First-principles data

Task: estimate the DFT (PBE) result for ZrTa3Si4 [Pmm2].
Answer: crystal density 9.324 g/cm³, average nearest-neighbor distance ⟨dNN⟩ 2.660 Å, unit-cell edge length a 3.439 Å, lattice parameter b 7.897 Å, cell length c 4.894 Å and average distance from the Ta site to the atoms in its nearest-neighbour shell 2.881 Å

Task: estimate the DFT (PBE) result for Pb₂ZrHfO₆ [P4/mmm].
Answer: calculated direct band gap 2.409 eV

Q: What does r2SCAN+D3(BJ) give for ordered Cd₀.₅Hg₀.₅Te [P3m1]?
A: The bulk modulus K is 42 GPa.

Q: What does DFT (PBEsol) give for YScInN₃ [Imm2]?
A: The crystal density is 6.329 g/cm³, the average nearest-neighbor distance ⟨dNN⟩ is 2.284 Å, the unit-cell edge length a is 3.309 Å, the lattice parameter b is 4.694 Å, the cell length c is 9.822 Å and the avg. NN distance at the In site (6 neighbors) is 2.361 Å.

Task: estimate the DFT (PBE) result for ScAlGa2N4 [R3m] (-0.8% biaxial strain in the (0001) plane).
Answer: (0001) out-of-plane strain 0.264 %

Q: What does DFT (PBEsol) give for CoZnO2 [Cm] (remark: doubtful)?
A: The electronic DOS in a window of about ±0.4 eV centered on the Fermi energy is 0.351 states/eV per atom.

Task: estimate the DFT (PBEsol) result for Fe9PtPd2 [Cmmm] (+5.4% shear strain between [100] and [010]).
Answer: electronic DOS in a window of about ±0.4 eV centered on the Fermi energy 1.114 states/eV per atom, spin polarization near the Fermi level -45.56 %, maximum local spin moment 2.668 Bohr magnetons, strain energy per atom 1.960 meV/atom and τ_shear 0.781 GPa

Q: What does PET-OMat-S (machine-learned potential) give for epsilon-FeSi-type NiSi (+1.2% axial strain in the [001] direction)?
A: The strain energy per atom is 0.374 meV/atom and the uniaxial stress σ (positive in tension) is 0.879 GPa.

Q: What does r2SCAN meta-GGA give for A15 Nb3Si [Pm-3n] (remark: doubtful)?
A: The density of states at the Fermi energy is 1.215 states/eV per atom.

Task: estimate the EAM (force field) result for FeCoPdNi [Pmmm] (-1.5% uniaxial strain along [010]).
Answer: strain energy per atom 0.601 meV/atom and uniaxial stress σ (positive in tension) -0.979 GPa

Task: estimate the PET-OMat-S+D3(BJ) (machine-learned potential) result for NaRuO₂ [R3̄m].
Answer: lowest optical phonon frequency at Γ (imaginary shown as negative) 180.7 cm^-1

Q: What does DFT (PBEsol) give for wurtzite LiBr?
A: The calculated energy gap is 4.83 eV.
As measured, LiBr (NaCl structure, Fm-3m) has a band gap of 7.6 eV.

Task: estimate the DFT-LDA result for FeCoC₂O₆ [R3̄].
Answer: mean atomic volume 8.8 Å^3/atom

Task: estimate the PET-OMAD-S+D3(BJ) (machine-learned potential) result for HgZnSTe [P3m1].
Answer: bulk modulus K 52 GPa

Q: What does WC give for Hf₂TiN₃ [I4/mmm]?
A: The electronic DOS in a window of about ±0.2 eV centered on the Fermi energy is 0.338 states/eV per atom.

Q: What does DFT (PBEsol) give for PdNi3Si4 [Pm]?
A: The distance from palladium to the closest atom in its first coordination shell is 2.359 Å and the first-shell Pd bond distance (max.) is 2.737 Å.

Task: estimate the GW (G0W0 from PBE) result for Al3AsSb2 [Imm2].
Answer: calculated direct band gap 1.787 eV

Q: What does DFT (PBEsol) give for ordered Ta₀.₅Nb₀.₅Rh₃ [P4/mmm]?
A: The mean atomic volume is 14.2 Å^3/atom.

Task: estimate the DFT-LDA result for Sn2GeSi5 [Cm] (remark: doubtful: the gap is so narrow that the bands may be crossed or inverted).
Answer: calculated energy gap 0.07 eV

Q: What does PBE+U give for Pb₂TiSnO₆ [P4/mmm]?
A: The conduction-band effective mass is 0.30 m_0.

Task: estimate the rev-vdW-DF2 result for Al₂PCl [P3m1].
Answer: enthalpy of formation -0.36 eV per atom

Q: What does DFT (PBE) give for CsPbBr2I [Amm2] (-1.5% uniaxial strain along [100]) (remark: doubtful: the result may have an error that comes from the set-up or the analysis)?
A: The conduction-band effective mass is 0.25 m_0.

Q: What does DFT (PBE) give for LTO La₂NiO₄ (remark: not the ground state)?
A: The enthalpy of formation is -2.62 eV per atom.

Task: estimate the DFT (PBE) result for KSr₄Co₁₀As₁₀ [I4/m].
Answer: net magnetic moment μ 0.18 Bohr magnetons per atom

Task: estimate the DFT (PBEsol) result for a sheet of BiSbTe3 (+1% biaxial strain in its plane).
Answer: average nearest-neighbor distance ⟨dNN⟩ 3.048 Å, vertical distance between the top and bottom atoms 7.354 Å, distance from antimony to the closest atom in its first coordination shell 2.999 Å and first-shell Sb bond distance (max.) 3.155 Å

Task: estimate the DFT (PBE) result for SnCSi₂O₈ [C2] (+3% biaxial strain parallel to (010)).
Answer: strain energy per atom 4.727 meV/atom and average of the two in-plane principal stresses (tension taken as positive) 2.216 GPa

Task: estimate the DFT-LDA result for WReS4 [P-6m2] (on the lattice of WReSe4).
Answer: electronic DOS in a window of about ±0.2 eV centered on the Fermi energy 0.445 states/eV per atom

Q: What does DFT (PBEsol) give for NaSnIBr₂ [P4/mmm]?
A: The enthalpy of formation is -1.08 eV per atom.

Task: estimate the MACE-MPA-0 (machine-learned potential) result for Hf₂ZrVTe₈ [P3̄m1] (remark: doubtful: it includes the strain energy of another functional's geometry).
Answer: enthalpy of formation -0.69 eV per atom

Q: What does DFT (PBEsol) give for HgZnSe2 [P3m1] (-1% uniaxial strain along [0001]) (remark: without LO-TO splitting)?
A: The maximum zone-center phonon frequency (no LO-TO splitting) is 211 cm^-1.

Q: What does SCAN give for Tl3GeF7 [P4/mbm] (+1.6% biaxial strain in the (001) plane)?
A: The calculated energy gap is 3.88 eV.

Q: What does DFT-LDA give for NiSi₂ [I4/mcm] (+0.8% biaxial strain parallel to (001))?
A: The mean atomic volume is 12.0 Å^3/atom.
Experimentally, unstrained NiSi2 (Fm-3m) has a volume of 13.17 Å³/atom (diffraction).